First-principles data

MgTe in P4/nmm by hybrid DFT (HSE06) -> calculated min. direct gap 2.58 eV, calculated Eg (with SOC) 2.38 eV, calculated minimum vertical band gap in the presence of SOC 2.38 eV [expt.: MgTe (F-43m): band gap 3.6 eV; MgTe (phase not stated): band gap 3.49 eV]
monoclinic Rb3CaCu2F9 (rubidium calcium copper fluoride) in C2 by r2SCAN+U -> EFG Vzz (Ca) -0.42 ×10²¹ V/m², EFG asymmetry (Ca) 0.88, modulus of the calcium nuclear quadrupole coupling e²Qq/h 0.410 MHz, position of the highest-frequency peak in the calcium NQR spectrum 0.081 MHz, EFG Vzz (Cu) -24.0 ×10²¹ V/m², EFG asymmetry (Cu) 0.58
hexagonal Ti4CuInN2 (titanium copper indium nitride) in P-6m2 by DFT (r2SCAN) -> dip position in the reflection spectrum 580 nm, R at the reflectance dip 48 %
tetragonal YMg2Sn intermetallic in P4/mmm by DFT (r2SCAN) -> abs. cross section per particle volume (small sphere in water, 400–700 nm) 15 μm²/μm³, abs. cross section per particle volume (small sphere in water, 700–1350 nm) 6.5 μm²/μm³
rhombohedral TaCo3 intermetallic in R-3m by DFT (r2SCAN) -> log-log slope of magnetic moment versus volume 1.39, bulk modulus 253 GPa
TiMoIr6 in P4/mmm, 193Ir Mössbauer spectrum by DFT (r2SCAN) -> average Mössbauer isomer shift (IS) referenced to iridium metal 0.61 mm/s
tetragonal Zr2NbRu5Si2 (zirconium niobium ruthenium silicide) in P4/mbm by DFT (r2SCAN) (remark: metallic, and in good metals electrons carry most of the heat) -> K/G 2.34, speed of sound (longitudinal) 6.34 km/s, vt 3.31 km/s, mean sound velocity vm 3.70 km/s, θ_Debye 442 K, minimum lattice contribution to the thermal conductivity 1.2 W m⁻¹ K⁻¹
LiCrSi2O6 in C2/c by r2SCAN+U -> stiffness coefficient c44 83.0 GPa, stiffness coefficient c55 76.2 GPa, stiffness coefficient c66 102 GPa, stiffness coefficient c15 25.1 GPa, stiffness coefficient c25 2.9 GPa, stiffness coefficient c35 -3.0 GPa
tetragonal PaU4O10 (protactinium uranium oxide) in I4/m by r2SCAN+U -> total magnetic moment per atom 0.60 μ_B/atom
DyWO4Br in P-1 by r2SCAN shifted to the HSE06 gap -> n (λ = 589 nm, E at 13° to b) 1.94, RI at 589 nm (vibration direction 17° from a) 2.01, refractive index n for 589 nm light polarised normal to (001) 2.05
orthorhombic Er2AlSi2 (erbium aluminum silicide) in Immm by DFT (r2SCAN) -> unscreened intraband plasma energy 4.22 eV, lowest principal unscreened plasma frequency 3.22 eV, energy of the lowest plasmon mode 15.68 eV, total solar absorptance of an opaque surface 48 %, VLT (10 nm film) 22 %, spectral width of the hyperbolic regime 0.00 eV
Cu4Zn5Ga in C2/m by DFT (r2SCAN) -> stiffness coefficient c46 11.6 GPa
orthorhombic Hf2NbCo2 intermetallic in Immm by DFT (r2SCAN) -> Re εr at 633 nm wavelength -3.4, ε″(633 nm) 29
BaAu4Al4 in I4/m by DFT (r2SCAN) -> Re εr at 633 nm wavelength -1.7, ε″(633 nm) 30
trigonal Ti4Co2Pt3 intermetallic in P-3m1 by DFT (r2SCAN) -> μ_Co 1.74 Bohr magnetons
cubic NiAsS in P213 by DFT (r2SCAN) -> density 6.02 g cm⁻³ [expt.: density 5.964 g/cm³ (gersdorffite, 299 K, X-ray diffraction)]
Ta4Nb3Mo2 in P-1 by DFT (r2SCAN) -> avg. Bader vol. (Ta) 17.6 Å³, avg. Bader vol. (Nb) 16.4 Å³, avg. Bader vol. (Mo) 18.5 Å³
monoclinic BaSc2F8 (barium scandium fluoride) in C2/m by DFT (r2SCAN) -> bulk modulus B 110 GPa
monoclinic Bi3InSn2Se8 (bismuth indium tin selenide) in C2/m by r2SCAN+rVV10 -> EFG Vzz (In) 3.10 ×10²¹ V/m², EFG asymmetry (In) 0.40, modulus of the indium nuclear quadrupole coupling e²Qq/h 57.8 MHz, position of the highest-frequency peak in the indium NQR spectrum 9.51 MHz, EFG Vzz (Sn) -15.2 ×10²¹ V/m², EFG asymmetry (Sn) 0.01
cubic CaMgTl2 intermetallic in Fm-3m by DFT (r2SCAN) -> formation enthalpy -0.33 eV/atom
Mg3In3Sn in P63/m by DFT (r2SCAN) -> avg. Bader vol. (Mg) 11.3 Å³, avg. Bader vol. (In) 34.7 Å³, avg. Bader vol. (Sn) 31.6 Å³
orthorhombic YSc3Ga2 intermetallic in Pmc21 by DFT (r2SCAN) -> plasma energy 2.02 eV, r.m.s. Fermi speed 2.45 ×10⁵ m/s, ρλ 31.5 ×10⁻¹⁶ Ω m², min. plasma freq. 1.56 eV, maximum Drude plasma frequency 2.68 eV, product of resistivity and electron mean free path along the most favourable axis 18.9 ×10⁻¹⁶ Ω m²
orthorhombic AuCrSnS3 (gold chromium tin sulfide) in Cmcm by DFT (r2SCAN) -> average net Bader charge per Au atom -0.01 e, average net Bader charge per Cr atom 1.42 e, average net Bader charge per Sn atom 1.18 e, average net Bader charge per S atom -0.86 e
Pr2Be2GeO7 in P-421m by DFT (r2SCAN) -> energy spacing of the two uppermost valence bands 0.00 eV
CaPdSi2 in Immm by DFT (r2SCAN) -> Re εr at 633 nm wavelength 0.49, ε″(633 nm) 17
orthorhombic CeMg2TiN4 (cerium magnesium titanium nitride) in Pmn21 by DFT (r2SCAN) -> average net Bader charge per Ce atom 2.01 e, average net Bader charge per Mg atom 1.70 e, average net Bader charge per Ti atom 2.01 e, average net Bader charge per N atom -1.85 e
Rb2TlZnCl5 in I4/mcm by r2SCAN+rVV10 shifted to the HSE06 gap -> photon energy at which the direct absorption coefficient reaches 1 μm⁻¹ 5.19 eV, calculated optical absorption onset relative to Eg 0.01 eV, photon energy at which the direct absorption coefficient reaches 10 μm⁻¹ 5.54 eV, direct optical absorption coefficient α at λ = 589 nm 0.00 per μm, ideal PCE at 0.5 μm absorber thickness (direct transitions only) 0.0 %
orthorhombic Sc9Te2 (scandium telluride) in Cmc21 by DFT (r2SCAN) -> number of electrons per f.u. not assigned to any atom 0.36
monoclinic UTa2O8 (uranium tantalum oxide) in C2/m by hybrid DFT (HSE06) -> calculated min. direct gap 4.06 eV, calculated Eg (with SOC) 3.81 eV, calculated minimum vertical band gap in the presence of SOC 3.86 eV
La6CBi2 in Fm-3m by r2SCAN+rVV10 -> EFG asymmetry (La) 0.00, EFG Vzz (C) 0.00 ×10²¹ V/m², EFG Vzz (Bi) 0.00 ×10²¹ V/m²
MnSnSe3 in P21/m by r2SCAN+rVV10 -> largest sphere-integrated spin magnetisation 4.07 Bohr magnetons
monoclinic ordered Mg0.5Cd0.5Te in Pm by r2SCAN+rVV10 -> bulk modulus B 24 GPa